Calculated properties

## Cs$_2$C$_2$ (cesium acetylide) (Immm, orthorhombic)
G₀W₀@r2SCAN (with r2SCAN's spin-orbit coupling added) results
calculated least direct gap by G0W0 with spin-orbit coupling: 5.02 eV
calculated excess of the least direct gap over the band gap by G0W0 with spin-orbit coupling: 0.00 eV

## ScHfN2 (P63/mmc)
r²SCAN results
formation energy: -2.04 eV/atom

## Ca3Mg3CuTl2 (P-62m)
PBEsol, Reuss's bound at 300 K results
Reuss bulk modulus at 300 K by PBEsol: 36.7 GPa

## potassium nickel selenide (KNi$_2$Se$_2$) (I4/mmm, tetragonal)
r2SCAN+rVV10 results
volume: 19.7 Å³/atom
experiment: volume = 20.49 Å³/atom (300 K, diffraction)